{"compound": "AgSn2Br5", "space_group": "C2/c", "method": "GGA-PBEsol", "lowest optical-branch frequency at the BZ center (negative for an imaginary mode) [1/cm]": 12.01, "mean electronic dielectric constant ε_∞": 7.081, "mean long-wavelength refractive index": 2.661}
{"compound": "Ba3Sc4O9", "space_group": "R-3", "system": "+4.5% biaxial strain in the (11-20) plane, other dimensions held", "method": "GGA-PBEsol", "lowest optical-branch frequency at the BZ center (negative for an imaginary mode) [1/cm]": -31.24, "mean electronic dielectric constant ε_∞": 4.688, "mean long-wavelength refractive index": 2.165}
{"compound": "ordered Ti2BiSb2.5As0.5", "space_group": "Amm2, orthorhombic", "system": "ε_biax = +2.4% in the (010) plane", "method": "PET-OMat-S (machine-learned potential)", "lowest optical-branch frequency at the BZ center (negative for an imaginary mode) [1/cm]": 54.85}
{"compound": "CdHgTe2", "space_group": "R3m", "method": "Stillinger-Weber (force field)", "lowest optical-branch frequency at the BZ center (negative for an imaginary mode) [1/cm]": 29.48}
{"compound": "ScCu4Al", "space_group": "F-43m, cubic", "method": "GGA-PBEsol", "lowest optical-branch frequency at the BZ center (negative for an imaginary mode) [1/cm]": 91.08}
{"compound": "ordered Fr3SeI0.5Br0.5", "space_group": "P-6m2, hexagonal", "method": "r2SCAN meta-GGA", "lowest optical-branch frequency at the BZ center (negative for an imaginary mode) [1/cm]": -26.88, "mean electronic dielectric constant ε_∞": 3.151, "mean long-wavelength refractive index": 1.775}
{"compound": "ordered In0.5Ga0.25Al0.25As", "space_group": "P3m1, trigonal", "system": "lattice parameters set to In2GaAlP4 values", "method": "HSE06 hybrid DFT", "lowest optical-branch frequency at the BZ center (negative for an imaginary mode) [1/cm]": 28.23}
{"compound": "FeCd2Ag", "space_group": "P4/mmm, tetragonal", "system": "ε_biax = +1% in the (001) plane", "method": "GGA-PBEsol", "lowest optical-branch frequency at the BZ center (negative for an imaginary mode) [1/cm]": 83.58}
{"compound": "Fe2Co3Pd", "space_group": "P4mm, tetragonal", "system": "lattice parameters set to Fe2Co3Ni values", "method": "GGA-PBEsol", "lowest optical-branch frequency at the BZ center (negative for an imaginary mode) [1/cm]": 97.15}
{"compound": "La3ZnIn2", "space_group": "P4/mmm", "system": "+1.5% biaxial strain in the (001) plane", "method": "HSE06 hybrid DFT", "lowest optical-branch frequency at the BZ center (negative for an imaginary mode) [1/cm]": 59.25}
{"compound": "Zr2Ir3Ga2", "space_group": "R-3m, rhombohedral", "method": "r2SCAN meta-GGA", "lowest optical-branch frequency at the BZ center (negative for an imaginary mode) [1/cm]": 60.82}
{"compound": "Ca2HgNSb", "space_group": "P4/mmm", "method": "HSE06 hybrid DFT", "lowest optical-branch frequency at the BZ center (negative for an imaginary mode) [1/cm]": 33.53}
{"compound": "SrPt3In2", "space_group": "P6/mmm, hexagonal", "method": "HSE06 hybrid DFT", "lowest optical-branch frequency at the BZ center (negative for an imaginary mode) [1/cm]": -51.03}
{"compound": "Pt6AgSb", "space_group": "Fm-3m, cubic", "system": "lattice parameters set to Pt6CuSb values", "method": "SG4", "lowest optical-branch frequency at the BZ center (negative for an imaginary mode) [1/cm]": 43.79}
{"compound": "KNa2ZnH5", "space_group": "Immm, orthorhombic", "system": "-1.5% biaxial strain in (001), no Poisson relaxation", "method": "r2SCAN+D3(BJ)-ATM", "lowest optical-branch frequency at the BZ center (negative for an imaginary mode) [1/cm]": 90.79, "mean electronic dielectric constant ε_∞": 3.848, "mean long-wavelength refractive index": 1.962}
{"compound": "Cs2Sr2PBi", "space_group": "P4mm", "method": "r2SCAN meta-GGA", "lowest optical-branch frequency at the BZ center (negative for an imaginary mode) [1/cm]": 24.72, "mean electronic dielectric constant ε_∞": 5.721, "mean long-wavelength refractive index": 2.392}
{"compound": "In4AlN5", "space_group": "R3m", "method": "PET-OMat-S (machine-learned potential)", "lowest optical-branch frequency at the BZ center (negative for an imaginary mode) [1/cm]": 55.67}
{"compound": "Ag4Cl3Br", "space_group": "I-42m", "system": "+1.5% uniaxial strain along [001], other dimensions held", "method": "r2SCAN meta-GGA", "lowest optical-branch frequency at the BZ center (negative for an imaginary mode) [1/cm]": 14.58, "mean electronic dielectric constant ε_∞": 3.602, "mean long-wavelength refractive index": 1.898}
{"compound": "Pd5Sn", "space_group": "C2/m", "system": "-3% biaxial strain in the (010) plane", "method": "PET-OMat-S (machine-learned potential)", "lowest optical-branch frequency at the BZ center (negative for an imaginary mode) [1/cm]": 90.15}
{"compound": "Ga4CO4", "space_group": "I-4, tetragonal", "system": "under uniaxial strain of +1% in the [110] direction", "method": "r2SCAN meta-GGA", "lowest optical-branch frequency at the BZ center (negative for an imaginary mode) [1/cm]": 158.0, "mean electronic dielectric constant ε_∞": 4.092, "mean long-wavelength refractive index": 2.023}
{"compound": "CsAu3Se2", "space_group": "P-3m1, trigonal", "method": "r2SCAN meta-GGA", "lowest optical-branch frequency at the BZ center (negative for an imaginary mode) [1/cm]": 35.20}
{"compound": "K2VMnF6", "space_group": "Fm-3m, cubic", "method": "HSE06 hybrid DFT", "lowest optical-branch frequency at the BZ center (negative for an imaginary mode) [1/cm]": -42.57}
{"compound": "chalcopyrite ZnSnP2", "space_group": "I-42d", "system": "-3% uniaxial strain along [110]", "method": "r2SCAN meta-GGA", "lowest optical-branch frequency at the BZ center (negative for an imaginary mode) [1/cm]": 84.71, "directionally averaged lattice thermal conductivity κ_L at 300 K [W m-1 K-1]": 39.91, "phonon thermal conductivity κ_ph in the plane normal to c at 300 K [W m-1 K-1]": 38.96, "lattice contribution to the c-axis thermal conductivity at 300 K [W m-1 K-1]": 41.81, "average lattice thermal conductivity of the isotopically pure crystal at 300 K [W m-1 K-1]": 46.15, "expt.": "unstrained ZnSnP2 (I-42d): thermal conductivity 4.2 W/(m K) (polycrystal, 300 K, flash thermal diffusivity)"}
{"compound": "Hg3Sb2I2", "space_group": "P-1, triclinic", "method": "rVV10", "remark": "doubtful: it relaxed to a cell whose proportions differ from the given one's by over 8%", "lowest optical-branch frequency at the BZ center (negative for an imaginary mode) [1/cm]": 14.86}